1. Al2 As1 Ga2 P3 [P3m1]: r²SCAN mean atomic volume 21.0 A^3/atom
2. As2 Cs1 Ta1 [I-42d]: GGA-PBEsol mean atomic volume 37.2 A^3/atom
3. CsNdS2 [P63/mmc], -1.5% biaxial strain in the (0001) plane: r²SCAN magnetization M 0.75 μ_B/atom
4. Al1 La1 Zn1 [P-6m2]: GGA-PBEsol electronic DOS in a window of about ±0.2 eV centered on the Fermi energy 0.961 states/eV per atom, mean Fermi velocity ⟨v_F⟩ 3.116 10⁵ m/s, direction-averaged ω_p 3.487 eV, basal-plane Drude plasma energy ħω_p 3.329 eV, unscreened plasma frequency along c 3.784 eV, direction-averaged resistivity scaling figure of merit (ρ_0λ) 14.69 10⁻¹⁶ Ω m²
5. Br3 I1 [P-1], at 1 GPa: r²SCAN+D3(BJ) (remark: without LO-TO splitting) top zone-centre optical mode 228 1/cm
6. Ge1 Pt1 Zr1 [F-43m], at 4.5 GPa: DFT-LDA mean atomic volume 18.5 A^3/atom [measured: Ge1 Pt1 Zr1 (Pnma) at ambient pressure: volume = 16.91 Å³/atom (295 K, diffraction)]
7. Hg1 Sn2 Te6 Zn3 [P3m1]: PBEsol0 theoretical electronic band gap 1.05 eV
8. Mg1 Pt5 [Cmmm], +1.5% uniaxial strain along [100]: r²SCAN a-axis lattice constant 3.998 Å, length of lattice vector b 11.85 Å, unit-cell parameter c 3.868 Å, volumetric mass density 18.12 g/cc, average nearest-neighbor distance 2.747 Å, distance from platinum to the closest atom in its first coordination shell 2.720 Å
9. Ag1 Ca1 Ga1 S1 Se2 [P1]: SOGGA11 theoretical minimum vertical band gap 1.809 eV
10. Al1 In2 N7 Sc4 [R3m]: GGA-PBEsol ε(0) 41.3
11. Ac1 H1 Na1 Sb1 [P-6m2]: rVV10 mean atomic volume 24.1 A^3/atom
12. Ni2 Pb1 Sc1 [Fm-3m]: rMS-RPBEl mean atomic volume 15.9 A^3/atom
13. Cu2 Li1 S4 Sb1 [I-42m]: RPA@r²SCAN formation energy -0.61 eV atom⁻¹
14. Al1 Pt2 Sr1 Ti1 [I-4m2]: HSE electronic DOS in a window of about ±0.2 eV centered on the Fermi energy 0.725 states/eV per atom
15. molybdenum mononitride [P63/mmc], +1.5% uniaxial strain along [0001]: GGA-PBEsol electronic DOS in a window of about ±0.2 eV centered on the Fermi energy 0.383 states/eV per atom, strain energy per atom 4.887 meV/atom, uniaxial stress (+ tensile, − compressive) 10.48 GPa
16. Cu2 V1 [Cmcm], on the lattice of VAu2: HSEsol electronic DOS in a window of about ±0.4 eV centered on the Fermi energy 0.282 states/eV per atom, maximum site-projected spin moment 2.738 Bohr magnetons
17. Al1 In3 S6 [R3]: PBEsol+D3 formation energy -0.81 eV atom⁻¹
18. Al2 Mo1 W1 [Pm]: GGA-PBEsol electrical resistivity at 300 K 20.8 micro-ohm cm
19. CaMnBr6 [C2]: rVV10 CBM effective mass 1.10 m_e
20. body-centered cubic molybdenum, +0.5% uniaxial strain along [110]: LDA (VWN) electronic DOS in a window of about ±0.2 eV centered on the Fermi energy 0.636 states/eV per atom, mean Fermi velocity ⟨v_F⟩ 7.859 10⁵ m/s, direction-averaged ω_p 8.646 eV, direction-averaged resistivity scaling figure of merit (ρ_0λ) 6.026 10⁻¹⁶ Ω m² [measured: Mo (Im-3m): product of resistivity and mean free path = 6.2 10⁻¹⁶ Ω m² (film, 295 K, by Fuchs' model, Fuchs-Sondheimer fit of resistivity against thickness); unstrained Mo (Im-3m): plasma energy = 5.78 eV (from infrared Drude fit, optical)]
21. silica [C2], +1.5% uniaxial strain along [100]: GGA-PBEsol lowest Γ-point phonon frequency excluding acoustic modes (imaginary reported as negative) 52.77 1/cm, one-third of the trace of the high-frequency dielectric tensor 2.058, directionally averaged long-wavelength refractive index 1.434 [measured: unstrained SiO2 (amorphous): electronic permittivity = 2.13 (293 K, square of refractive index); unstrained SiO2 (amorphous, fused quartz): refractive index = 1.46 (visible)]
22. KLiTlTaSe4 [I222]: GGA-PBEsol bulk modulus K 23 GPa
23. Zn4VPN6 [Cm]: TASK CBM effective mass 1.18 m_e
24. Cl6 K2 La1 Rb1 [R3], +1.5% uniaxial strain along [0001]: r²SCAN (remark: doubtful: two programs disagree under PBEsol) unit-cell parameter c 20.66 Å